Computed values

## AlB2-type MgB₂ (P6/mmm)
r²SCAN results
plasma energy (a): 7.3 eV
plasma energy (c): 6.7 eV
lab value: plasma energy 6.3 eV (in the basal plane, 295 K, ellipsometry and reflectivity), plasma energy 6.3 eV (roughly, along c, from the spectral weight below 1.7 eV, at room temperature, by ellipsometry and reflectivity, on a single crystal)

## tetragonal Sr-Pb compound Sr₂Pb₃ (P4/mbm)
PBEsol with spin–orbit coupling results
plasma energy: 3.0 eV
root mean square Fermi speed: 0.50 ×10⁶ m/s
coupling weighted logarithmic mean phonon energy: 5.3 meV
coupling weighted root mean square phonon energy: 6.8 meV
lambda times mean square phonon energy: 30 meV²
phonon energy below which half of lambda lies: 4.8 meV

## monoclinic zirconium nickel silicide Zr₂NiSi (P2₁/m)
r²SCAN results
plasma energy: 3.3 eV
root mean square Fermi speed: 0.31 ×10⁶ m/s
coupling weighted logarithmic mean phonon energy: 18 meV
coupling weighted root mean square phonon energy: 21 meV
lambda times mean square phonon energy: 230 meV²
phonon energy below which half of lambda lies: 18 meV

## skutterudite-type NiP₃
r²SCAN results
plasma energy: 2.7 eV
root mean square Fermi speed: 0.29 ×10⁶ m/s
coupling weighted logarithmic mean phonon energy: 35 meV
coupling weighted root mean square phonon energy: 39 meV
lambda times mean square phonon energy: 880 meV²
phonon energy below which half of lambda lies: 39 meV

## tetragonal Ba-Pd-In compound BaPdIn₆ (P4/mmm)
r²SCAN results
plasma energy (a): 5.8 eV
plasma energy (c): 3.5 eV

## orthorhombic Ca-Mg-Pt compound Ca₂MgPt₂ (Immm)
r²SCAN results
plasma energy: 5.0 eV
root mean square Fermi speed: 0.71 ×10⁶ m/s
states of both spins at Fermi level: 0.42 per eV per atom
electron phonon coupling lambda: 0.22
transport electron phonon coupling: 0.21
phonon energy below which half of the transport coupling lies: 12 meV

## ZrNiAl-type LaPtSn
r²SCAN results
plasma energy (a): 1.6 eV
plasma energy (c): 2.8 eV

## tetragonal barium silver germanide BaAg₂Ge₂ (I4/mmm)
r²SCAN results
plasma energy (a): 4.6 eV
plasma energy (c): 6.1 eV

## tetragonal lanthanum ruthenium arsenide LaRu₂As₂ (I4/mmm)
r²SCAN results
plasma energy (a): 3.5 eV
plasma energy (c): 5.4 eV

## TiAl3-type HfGa₃
PBEsol with spin–orbit coupling results
plasma energy: 5.3 eV
root mean square Fermi speed: 0.85 ×10⁶ m/s
states of both spins at Fermi level: 0.25 per eV per atom
electron phonon coupling lambda: 0.27
transport electron phonon coupling: 0.28
phonon energy below which half of the transport coupling lies: 15 meV

## tetragonal rhodium hafnium nitride RhHf₂N₂ (I4/mmm)
PBEsol with spin–orbit coupling results
plasma energy: 5.3 eV
root mean square Fermi speed: 0.69 ×10⁶ m/s
states of both spins at Fermi level: 0.28 per eV per atom
electron phonon coupling lambda: 0.34
transport electron phonon coupling: 0.44
phonon energy below which half of the transport coupling lies: 18 meV

## Pd5Au2In (I4/mmm)
r²SCAN results
plasma energy: 4.3 eV
root mean square Fermi speed: 0.51 ×10⁶ m/s
states of both spins at Fermi level: 0.43 per eV per atom
electron phonon coupling lambda: 0.16
transport electron phonon coupling: 0.14
phonon energy below which half of the transport coupling lies: 12 meV

## orthorhombic yttrium palladium silicide YPd₂Si (Pnma)
r²SCAN results
plasma energy: 2.4 eV
root mean square Fermi speed: 0.34 ×10⁶ m/s
states of both spins at Fermi level: 0.35 per eV per atom
electron phonon coupling lambda: 0.34
transport electron phonon coupling: 0.34
phonon energy below which half of the transport coupling lies: 13 meV

## cubic Li-Ir-In compound Li₂IrIn (F4̄3m)
r²SCAN results
plasma energy: 6.2 eV
root mean square Fermi speed: 0.87 ×10⁶ m/s
states of both spins at Fermi level: 0.29 per eV per atom
electron phonon coupling lambda: 0.27
transport electron phonon coupling: 0.26
phonon energy below which half of the transport coupling lies: 9.0 meV

## tetragonal Nb-Rh-Ga compound NbRh₃Ga₂ (P4/mmm)
r²SCAN results
plasma energy (a): 5.4 eV
plasma energy (c): 5.1 eV

## hexagonal hafnium selenide Hf₂Se (P6₃/mmc)
PBEsol with spin–orbit coupling results
plasma energy: 2.3 eV
root mean square Fermi speed: 0.33 ×10⁶ m/s
coupling weighted logarithmic mean phonon energy: 12 meV
coupling weighted root mean square phonon energy: 14 meV
lambda times mean square phonon energy: 48 meV²
phonon energy below which half of lambda lies: 12 meV

## tetragonal Lu-Zn-Sn compound LuZnSn₂ (P4/nmm)
PBEsol with spin–orbit coupling results
plasma energy (a): 5.6 eV
plasma energy (c): 4.3 eV

## rhombohedral hafnium zirconium carbide Hf₂ZrC₂ (R3̄m)
PBEsol with spin–orbit coupling results
plasma energy (a): 3.6 eV
plasma energy (c): 2.7 eV

## MgZr4Rh (P4/mmm)
r²SCAN results
plasma energy (a): 4.0 eV
plasma energy (c): 2.2 eV

## HfMoAs (P-62m)
r²SCAN results
plasma energy (a): 1.9 eV
plasma energy (c): 3.3 eV

## V₂AlC MAX phase (P6₃/mmc)
r²SCAN results
plasma energy (a): 4.8 eV
plasma energy (c): 2.3 eV

## BaLa2Te3 (P-3m1)
PBEsol with spin–orbit coupling results
plasma energy (a): 3.2 eV
plasma energy (c): 2.3 eV

## L10 PtZn (P4/mmm)
r²SCAN results
plasma energy: 7.6 eV
root mean square Fermi speed: 1.23 ×10⁶ m/s
coupling weighted logarithmic mean phonon energy: 12 meV
coupling weighted root mean square phonon energy: 15 meV
lambda times mean square phonon energy: 34 meV²
phonon energy below which half of lambda lies: 11 meV

## cubic Mg-Pt compound MgPt₃ (Pm3̄m)
r²SCAN results
plasma energy: 6.7 eV
root mean square Fermi speed: 0.52 ×10⁶ m/s
coupling weighted logarithmic mean phonon energy: 13 meV
coupling weighted root mean square phonon energy: 14 meV
lambda times mean square phonon energy: 100 meV²
phonon energy below which half of lambda lies: 13 meV